- In5GaAs2Sb4 (Cm), +0.5% (010) biaxial strain: GGA-PBEsol strain energy 0.424 meV/atom, average in-plane stress (σ_xx + σ_yy)/2 (tensile > 0) 0.458 GPa
- SnZrVS6 (P3m1): DFT-LDA largest on-site spin moment 1.055 μB
- Co5Al6 (Immm), +1.6% [100] uniaxial strain, lateral dimensions fixed: DFT-LDA DOS near E_F (about ±0.4 eV) 0.481 states/eV per atom
- Fe3Cu (Pm-3m): r2SCAN meta-GGA (remark: doubtful) average volume per atom 11.9 Å^3/atom
- Y2TaN3O (Immm): DFT-LDA (remark: doubtful: it includes the strain energy of another functional's geometry) E_form -2.05 eV atom⁻¹
- ordered Sc0.625Ga0.375N (P2/m): GGA-PBEsol calculated band gap E_g 0.94 eV
- HfTiVSe6 (Cm), +1.5% uniaxial strain along [010]: r2SCAN+D3(BJ) lattice constant a 13.57 Å, lattice parameter b 3.625 Å, unit-cell edge length c 8.681 Å, theoretical density 6.135 g/cc, average nearest-neighbor distance 2.548 Å, minimum first-shell coordination distance d_min of Hf 2.617 Å
- Ag2CdZrSSe3 (Amm2): MACE-MPA-0 (machine-learned potential) incompressibility 27 GPa
- Y2Mo2O7 pyrochlore, under uniaxial strain of -0.8% in the [001] direction: HSE06 hybrid DFT largest on-site spin moment 1.800 μB
- Al5BP6 (C2/m): TM DOS near E_F (about ±0.4 eV) 0.190 states/eV per atom
- AgCuZn4 (C2/m), -3% biaxial strain in the (100) plane: r2SCAN+D3(BJ) DOS near E_F (about ±0.2 eV) 0.191 states/eV per atom, average in-plane stress (σ_xx + σ_yy)/2 (tensile > 0) -3.615 GPa
- Al2Ti2O7 (C2/c), under uniaxial strain of +2.25% in the [001] direction: r2SCAN meta-GGA (remark: doubtful) hole eff. mass (directional harmonic avg.) 2.663 m₀
- In4GaP3As2 (Cm): HSE06 hybrid DFT calculated band gap E_g 1.15 eV
- Ti2Cu3 (I4/mmm), -0.5% (001) biaxial strain: r2SCAN meta-GGA (remark: doubtful) strain energy 0.232 meV/atom, average in-plane stress (σ_xx + σ_yy)/2 (tensile > 0) -0.710 GPa
- CaPdSn6 (P4/mmm): AM05 DOS near E_F (about ±0.2 eV) 0.502 states/eV per atom
- PdIn5 (P4/mmm), under uniaxial strain of +0.75% in the [110] direction: HSE06 hybrid DFT calculated band gap E_g 0.00 eV
- Nb2Co4Pt3 (P-3m1): GGA-PBEsol (remark: without LO-TO splitting) highest phonon wavenumber at q = 0 (without LO–TO splitting) 231 cm^-1
- Cu2ZnGeTe4 (Ama2): PET-MAD-S 1.6 (machine-learned potential) average volume per atom 27.3 Å^3/atom
- Sn2SSe (P4/mmm): AM05 E_form -0.39 eV atom⁻¹
- InBi2 (P6/mmm), under uniaxial strain of +0.8% in the [1-100] direction: r2SCAN meta-GGA DOS near E_F (about ±0.2 eV) 0.496 states/eV per atom
- TiRuRhAl (F-43m), -1.2% (110) biaxial strain: MS0 strain energy 6.424 meV/atom, average in-plane stress (σ_xx + σ_yy)/2 (tensile > 0) -5.958 GPa
- Rb3VTe4 (I-43m), using the K3VTe4 cell parameters: HSE06 hybrid DFT calculated minimum direct energy gap 1.448 eV, single-crystal elastic constant C11 34.85 GPa, single-crystal elastic constant C12 9.33 GPa, single-crystal elastic constant C44 -3.41 GPa
- PtNi (Pmmn): SevenNet-l3i5 (machine-learned potential) E_form 0.03 eV atom⁻¹; vs measured: PtNi (P4/mmm): formation enthalpy = -19 kJ/mol (298 K, calorimetry)
- Cu3Nb2S8 (P-3m1): DFT-LDA DOS near E_F (about ±0.4 eV) 0.620 states/eV per atom, largest on-site spin moment 0.000 μB